Calculated properties

- rhombohedral germanium(II) selenide, atomically thin sheet, 2-layer stack: LDA (remark: doubtful) ionisation energy 5.0 eV; vs experiment: GeSe (orthorhombic (GeS-type, Pnma)): ionisation energy = 5.47 eV (photoemission)
- trigonal Sn2SSe3 (P3m1), niobium-on-tin substitution (next to 6 Se), substituted fraction x = 1/8: GGA-PBE (remark: doubtful) net magnetic moment of the simulation cell (spin only) 0.234 μB, largest local magnetic moment (spin contribution) 0.128 μB
- rhombohedral Pb4S2SeTe (R3m), neutral sulfur vacancy defect (site 2 of 2), 32-atom supercell at -2% equibiaxial strain parallel to (0001), pure elements as reservoirs: PW91 (remark: doubtful: it includes the strain energy of another functional's geometry) energy of formation 2.1 eV
- Al5Sb4Bi (I-4m2): r²SCAN theoretical maximum bandgap in the neighbourhood of the Fermi energy 1.362 eV, theoretical highest occupied to lowest unoccupied eigenvalue gap 1.362 eV
- W2S3Se (P-3m1), Sb substituting for Se, 1 in 6: optB86b-vdW (remark: doubtful: it includes the strain energy of another functional's geometry) energy of substitution 2.2 eV
- CoCu (P63/mmc): PET-OMat-S (machine-learned potential) (remark: without LO-TO splitting) highest phonon wavenumber at q = 0 (without LO–TO splitting) 267 cm^-1
- B27 titanium monosilicide, (010) surface, 10.9 Å thin film: GGA-PBEsol surface energy 2.2 J m⁻²
- orthorhombic titanium orthosilicate (TiSiO4) (Cmmm), vanadium-on-titanium substitution, substituted fraction x = 1/4: PBE0 theoretical maximum bandgap in the neighbourhood of the Fermi energy 3.399 eV, theoretical highest occupied to lowest unoccupied eigenvalue gap 3.399 eV, net magnetic moment of the simulation cell (spin only) 1 μB, largest local magnetic moment (spin contribution) 0.939 μB
- monoclinic TiW2NiGe8 (Pm): GGA-PBE theoretical density 8.960 g/cc, mean nearest-neighbour (NN) spacing 2.572 angstrom, lattice parameter along the a axis 6.593 angstrom, length of lattice vector b 3.508 angstrom, cell length c 8.486 angstrom, interaxial angle β in the conventional cell 94.77 degrees
- VAg3 (Pm-3m), (111) surface, 9.5 Å film: LDA magnetic moment per atom 0.9 μB per atom
- hexagonal barium cobaltate, neutral barium vacancy defect, 30 atoms per supercell: GGA-PBEsol DOS within ~0.4 eV of EF 0.433 states/eV per atom, DOS spin polarization near EF -64.77 %, net magnetic moment of the simulation cell (spin only) 8.001 μB, largest local magnetic moment (spin contribution) 0.946 μB
- monoclinic Sn2PtS2Se4 (Cm), atomically thin sheet, 2-layer stack: PBE0@PBE theoretical electronic band gap 2.0 eV
- dimagnesium silicide (Mg2Si), thin film exposing the (110) face, about 11 Å thick, with beryllium in place of the outermost magnesium: HSE (remark: doubtful: the step to a band edge, which was taken from another method's bands, may not hold here) work function 5.1 eV
- orthorhombic LiZrNbCu (Pmm2), (010) surface, 19.5 Å thin film: LDA work function 3.7 eV
- tetragonal BaSr3Ag8As8 (I4/mmm): PET-OMAD-S (machine-learned potential) formation energy -0.5 eV atom⁻¹
- orthorhombic RuCoAl (Cmcm), (001) surface, 10.6 Å thin film: GGA-PBEsol mean nearest-neighbour (NN) spacing 2.424 angstrom, extent of the slab's atomic coordinates along the surface normal 8.964 angstrom, minimum interatomic distance 2.326 angstrom
- rhombohedral MgZnO2 (R3m), (11-20) surface, 9.8 Å thin film: GGA-PBE mean nearest-neighbour (NN) spacing 1.945 angstrom, extent of the slab's atomic coordinates along the surface normal 8.204 angstrom, minimum interatomic distance 1.866 angstrom
- B27-titanium monoboride, (001) surface, 4.5 Å thin film: LDA DOS within ~0.2 eV of EF 1.005 states/eV per atom
- monoclinic Sc2Bi2As3I3 (C2/m): PBE+D3(BJ) volume per atom 29 Å3/atom
- tetragonal RuIr (P4/mmm): GGA-PBEsol theoretical electronic band gap 0.0 eV
- LaCoTe (F-43m): GGA-PBE lattice parameter along the a axis 6.548 angstrom, theoretical density 7.699 g/cc, mean nearest-neighbour (NN) spacing 2.835 angstrom, mean bond length at the La site for 4-fold coordination 2.835 angstrom
- monoclinic SnGe2O6 (C2/c): GGA-PBEsol minimum interatomic distance 1.753 angstrom
- zirconium(I) chloride (ZrCl), sulfur-on-chlorine substitution in a sheet, x_S = 25%: WC (remark: doubtful) work function 5.4 eV
- NbRu2Al (Fm-3m), (110) surface, 4.3 Å film: GGA-PBEsol work function 4.6 eV
- Se (P3121), Cl substituting for Se, 11.1% Cl: LDA theoretical highest occupied to lowest unoccupied eigenvalue gap 0.000 eV
- tetragonal LaCu2Ge2 (I4/mmm), (100) surface, 4.2 Å thin film: r²SCAN (remark: doubtful: it includes the strain energy of another functional's geometry) surface energy 1.3 J m⁻²
- tetragonal NaGaSe2 (I4/mcm), (101) surface, 7.4 Å thin film: PBE0@PBE ionisation energy 6.4 eV
- hexagonal MoSeTe (P63mc), atomically thin sheet, thickness 1 layer: GGA-PBE (remark: doubtful) EA 3.4 eV
- In2AlSb2As (P3m1), (11-20) surface, 4.4 Å film: GGA-PBEsol surface energy 0.4 J m⁻²
- orthorhombic Ta2WMoSe8 (Pmm2), neutral tantalum vacancy defect (site 2 of 2), 24 atoms per supercell: LAK (remark: doubtful: the average over energy may be far from the value at the Fermi level itself, and can even change the other way) DOS within ~0.4 eV of EF 0.492 states/eV per atom
- Hf2Zr3S10, chlorine-on-sulfur substitution (site 2 of 5) in a sheet, substituted fraction x = 1/20: revPBE work function 5.0 eV
- rhombohedral LaYGeI2 (R3m), atomically thin sheet, 2-layer stack: HSE (remark: doubtful: the run may have ended in a false, metastable or unconverged electronic or spin state) EA 4.1 eV